Calculated properties

With RS-DDH+SOC, we obtain for Ag2GeTeO6 [R3] (on the lattice of Ag2SiTeO6) a calculated lowest direct band-gap energy E_dir of 2.942 eV.
Calculations on BeCdSe2 [Cm] (-1.5% biaxial strain in the (010) plane) with PBE0 yield a calculated lowest direct band-gap energy E_dir of 3.321 eV.
With DD-r²SCANH, we obtain for Sc3AlGeO8 [Cm] a calculated lowest direct band-gap energy E_dir of 6.508 eV.
With HSE06 hybrid DFT, we obtain for chalcopyrite CuInSe2 [I-42d] (-1.6% uniaxial strain along [110]) a calculated lowest direct band-gap energy E_dir of 0.722 eV. As measured, unstrained CuInSe2 (I-42d) has a band gap of 1.03 eV.
With B1WC, we obtain for AuCu2PS4 [I-42m] a calculated lowest direct band-gap energy E_dir of 1.958 eV.
Calculations on hafnium oxide [C2/m] (on the lattice of TiO2) with HSE06 hybrid DFT yield a calculated lowest direct band-gap energy E_dir of 6.577 eV. Experimentally, unstrained HfO2 (monoclinic, P21/c) has a smallest direct gap of 5.61 eV (powder, 300 K, diffuse reflectance).
With GW (G0W0@PBEsol), we obtain for beta-cristobalite silica [I-42d] a calculated lowest direct band-gap energy E_dir of 8.853 eV. In experiments on SiO2 (P42/mnm), the optical gap is 8.75 eV (single crystal, 290 K, optical absorption threshold).
With HSE03, we obtain for ordered Mg0.75Hg0.25Te [Pm] a calculated lowest direct band-gap energy E_dir of 1.688 eV.
With HSE06 hybrid DFT, we obtain for r-BN [R3m] (+1.5% uniaxial strain along [11-20]) a calculated lowest direct band-gap energy E_dir of 6.061 eV. When BN (hexagonal (h-BN), P63/mmc) is measured, the smallest direct gap is 6.4 eV (film, 300 K, photocurrent spectroscopy).
With DFT-LDA, we obtain for carbon dioxide [R-3m] (at 6 GPa) a calculated lowest direct band-gap energy E_dir of 7.006 eV.
Calculations on Sr3S2Se [P-3m1] with HSE06 hybrid DFT yield a calculated lowest direct band-gap energy E_dir of 3.780 eV.
With ωB97X, we obtain for Ag2ZnSnS4 [I-4] a calculated lowest direct band-gap energy E_dir of 6.343 eV.